DFT results

## Pb3Ti2SnO9 (P4mm)
GGA-PBEsol results
V/N: 12.9 Å3/atom

## Cu2HgSiSe4 (I-4), pressure: 2 GPa
PBE+D3 results
V/N: 22.4 Å3/atom

## ZnO (P4/nmm)
r2SCAN+rVV10 results
V/N: 13.1 Å3/atom
expt.: ZnO (P63mc): volume 11.80 Å³/atom (diffraction)

## PdTe2 (P-3m1), +0.8% biaxial strain in the (0001) plane
MACE-MPA-0 (machine-learned potential) results
V/N: 25.6 Å3/atom
expt.: unstrained PdTe2 (P-3m1): volume 23.90 Å³/atom (113 K, diffraction)

## HgAlGaSe4 (I-4)
PET-MAD-S 1.6 (machine-learned potential) results
V/N: 26.2 Å3/atom

## Hg2ZnN2 (I4/mmm)
GGA-PBEsol results
V/N: 15.3 Å3/atom

## AgNiAl3 (R3m)
MACE-MPA-0 (machine-learned potential) results
V/N: 15.4 Å3/atom

## SnSi3C4 (P-43m), at 8 GPa
r²SCAN results
V/N: 11.2 Å3/atom

## TaSbO5 (Pm), pressure: 12 GPa
DFT-LDA results
V/N: 11.7 Å3/atom

## NaCl-type LiH
GGA-PBEsol results
V/N: 7.8 Å3/atom
expt.: volume 8.45 Å³/atom (diffraction)

## SiGe (P1), pressure: 10 GPa
r²SCAN results
V/N: 17.6 Å3/atom

## ScIn2GaN4 (Cm), pressure: 2.5 GPa
revTPSS results
V/N: 14.2 Å3/atom

## TaNbO5 (Cmcm)
SevenNet-0 (machine-learned potential) results
V/N: 19.5 Å3/atom

## ZnSiO3 (R32), +1% (0001) biaxial strain
GGA-PBE results
V/N: 9.3 Å3/atom
expt.: unstrained ZnSiO3 (C2/c): volume 11.05 Å³/atom (diffraction)

## WO3 (P-42_1m)
PET-OMAD-S (machine-learned potential) results
V/N: 13.9 Å3/atom
expt.: WO3 (P21/c): volume 13.22 Å³/atom (diffraction)

## W4S3Se5 (Cm), ordered, space group Cm, 55% unlike pairs
GFN1-xTB (tight binding) results
V/N: 18.1 Å3/atom

## In2AsSb (P4mm), Pmm2 starting configuration
GGA-PBE results
V/N: 26.9 Å3/atom

## Nb2Se3 (P2_1/m), -2.4% [100] uniaxial strain
PET-OMAD-S (machine-learned potential) results
V/N: 19.5 Å3/atom
expt.: unstrained Nb2Se3 (P21/m): volume 20.02 Å³/atom (diffraction)

## InBi (P4/nmm)
DFT-LDA results
V/N: 29.2 Å3/atom
expt.: volume 29.88 Å³/atom (diffraction)

## AuFeV2O7 (C2), +1% biaxial strain in the (001) plane
GGA-PBE results
V/N: 13.5 Å3/atom

## Mo2S3Te (P3m1), +1% [11-20] uniaxial strain
rVV10 results
V/N: 20.4 Å3/atom

## RbTaO3 (Amm2)
GGA-PBE results
V/N: 13.7 Å3/atom
expt.: RbTaO3 (C2/m): volume 16.53 Å³/atom (diffraction)

## In2Al5AsSb4P2 (Cm), +0.5% [100] uniaxial strain
GGA-PBEsol results
V/N: 26.8 Å3/atom

## SrHfO3 (P6_3/mmc)
PET-OMat-S (machine-learned potential) results
V/N: 14.7 Å3/atom

## MnCu7Sb4 (Amm2), -1% [001] uniaxial strain
GGA-PBE results
V/N: 16.8 Å3/atom

## TaGe2 (I4/mmm)
SevenNet-l3i5 (machine-learned potential) results
V/N: 16.7 Å3/atom
expt.: TaGe2 (P6222): volume 15.79 Å³/atom (diffraction)

## HfZr3Cr2N6 (P-3m1)
GGA-PBEsol results
V/N: 11.0 Å3/atom

## GeSi9C2 (P3m1), +0.75% biaxial strain in the (0001) plane
PET-MAD-S 1.6 (machine-learned potential) results
V/N: 17.3 Å3/atom

## ScIn2GaO6 (R3), -3.6% (0001) biaxial strain
DFT-LDA results
V/N: 11.1 Å3/atom

## B5N2As3 (Imm2)
PET-MAD-S 1.6 (machine-learned potential) results
V/N: 10.2 Å3/atom

## Cs2TeI6 (Fm-3m), -1% uniaxial strain along [111]
GGA-PBEsol results
V/N: 43.2 Å3/atom

## CoTe (P6_3/mmc), pressure: 2 GPa
GGA-PBEsol results
V/N: 16.4 Å3/atom